First-principles data

compound  symmetry  case  expt.  functional  remark  result
LuBi2O4Cl  P4/mmm  -  -  HSEsol  -  computed direct band gap 2.570 eV
monoclinic SrCaGe2Se4  P2/m  -  -  DD-r2SCANH  -  computed direct band gap 2.119 eV
trigonal Ge3N4  P31c  -1.2% uniaxial strain along [11-20]  -  PBEsol0  -  computed direct band gap 4.660 eV
rhombohedral PbZn3Se3Te  R3m  on the lattice of CdZn3Se3Te  -  HSE06  -  computed direct band gap 1.859 eV
Rb2AuCuSe2  C2/m  on the lattice of Rb2AuCuTe2  -  B1WC  -  computed direct band gap 2.417 eV
rhombohedral B7P2As3Sb2  R3m  +3.6% biaxial strain in the (11-20) plane  -  CAM-B3LYP  -  computed direct band gap 4.481 eV; strain energy Es 39.32 meV/atom; mean in-plane stress (negative in compression) 11.48 GPa
Al2Se2Te  I41md  -4.5% uniaxial strain along [100], other dimensions held  -  WC  -  computed direct band gap 2.354 eV
orthorhombic MgSiO3  Ibam  -  MgSiO3 (enstatite, Pbca): band gap 8.8 eV (300 K, normal-incidence specular reflectance)  DD-r2SCANH  -  computed direct band gap 9.302 eV
MgO  -  +1% uniaxial strain along [001]  unstrained MgO (Fm-3m): band gap 7.8 eV  CAM-B3LYP  -  computed direct band gap 9.885 eV
tetragonal Pb2AlNbO6  P4/mmm  -  -  DD-PBE0  -  computed direct band gap 1.893 eV
In3Al2AsSb4  R3m  at 1 GPa  -  HSE12  -  computed direct band gap 0.596 eV
monoclinic Cu2Ga2Se3S  C2  at 4 GPa  CuGaS0.5Se1.5 (alloy, I-42d) at ambient pressure: optical gap 1.67 eV (absorption)  GW (G0W0 from HSE06)  -  computed direct band gap 1.765 eV
monoclinic In3SiCN3  Pm  -  -  GGA-PBEsol  -  computed direct band gap 0.796 eV
orthorhombic BaSe3  Cmcm  -  BaSe3 (P-421m): smallest direct gap 1.7 eV (powder, optical absorption edge)  PBE0  -  computed direct band gap 1.754 eV
rhombohedral ordered Sn0.25Si0.25Ge0.5  R3m  -  -  HSE12  doubtful  computed direct band gap 0.458 eV
Hg4S3Se  Pmm2  -  -  HSE06  -  computed direct band gap 0.192 eV